First-principles data

* Sb4ScY2Zr [P2/m, no. 10]: r2SCAN+rVV10 imaginary part of the interband dielectric function at 3 eV 12, imaginary part of the interband dielectric function at 5 eV 9.0
* AtLaO2Sr [P2_1/m, no. 11]: r2SCAN+rVV10 hole effective mass along the b axis 0.71 m_e, valence-band hole effective mass at an angle of 5° to c 4.7 m_e, hole effective mass at 5 degrees from the direction perpendicular to the bc plane 15 m_e
* Au6In3Al [P21/m]: r²SCAN ρλ along the worst axis 18.5 ×10⁻¹⁶ Ω m²
* CeCl6KLi2 [R3, no. 146]: r2SCAN+U energy above the ground-state hull 53 meV atom⁻¹, theoretical density 2.67 g/cm^3
* Au2LaSr [Fm-3m, no. 225]: r²SCAN 5d-projected electron count per La site in the occupied bands 2.5, centre of gravity of the occupied La 5d states with respect to the Fermi energy -2.25 eV, 4f-projected electron count per La site in the occupied bands 0.2, centre of gravity of the occupied La 4f states with respect to the Fermi energy -2.27 eV, 5d-projected electron count per Au site in the occupied bands 9.7, centre of gravity of the occupied Au 5d states with respect to the Fermi energy -4.76 eV
* Ti5Fe4In [P4/mmm]: r²SCAN dip position in the reflection spectrum 440 nm, dip reflectivity R_dip 47 %
* C3H6O2 [P2_1/c, no. 14]: r2SCAN+rVV10 energy above the ground-state hull 90 meV atom⁻¹, crystal binding energy relative to isolated atoms 4.44 eV per atom, theoretical density 1.36 g/cm^3
* Mg3Zn [Cmcm]: r²SCAN mean atoms-in-molecules (AIM) basin volume for Mg 10.6 Å3, mean atoms-in-molecules (AIM) basin volume for Zn 44.4 Å3
* CuO6Pt3 [Cmmm, no. 65]: r²SCAN (remark: elastically unstable) elastic modulus c11 334 GPa, elastic modulus c12 166 GPa, elastic modulus c13 142 GPa, elastic modulus c22 358 GPa, elastic modulus c23 164 GPa, elastic modulus c33 342 GPa
* Al4Fe3Rh [P4/mmm, no. 123]: r²SCAN V/N 12.7 Å³ per atom
* InSb9Sr11 [Iba2, no. 45]: r2SCAN+rVV10 V/N 34.1 Å³ per atom [experiment: volume = 33.80 Å³/atom (120 K, diffraction)]
* Cl6CuPtTl [P312, no. 149]: r2SCAN+rVV10 energy separation ΔE to the next valence band 0.05 eV